Calculated properties

W3CoB3 (Cmcm); r²SCAN; calculated band gap 0.00 eV
K2SiP2 (Ibam, #72); HSE06; calculated band gap 1.96 eV
La2MnGaO6 (P2_1/c, #14); r2SCAN+U; calculated band gap 0.73 eV
rhenium (Re) (Pm-3n, #223), spin-restricted; PBE; calculated band gap 0.00 eV; vs expt.: Re (P63/mmc): band gap 0 eV (a metal, no gap)
VNi (P4/mmm, #123); PBE; calculated band gap 0.00 eV
Ta5Ge3B (P6_3/mcm, #193); PBE; calculated band gap 0.00 eV
AsTeCl (P6_3mc, #186); r2SCAN+rVV10; calculated band gap 1.28 eV
Cs2GeBr4 (I4/mmm, #139); HSE06; calculated band gap 1.79 eV